First-principles data

r2SCAN predicts that Li<sub>7</sub>N<sub>4</sub>Nb (I-42m, tetragonal) has an average volume per atom of 10 Å³ per atom. Measurements on Li7N4Nb (Pa-3) find a volume of 9.89 Å³/atom (diffraction).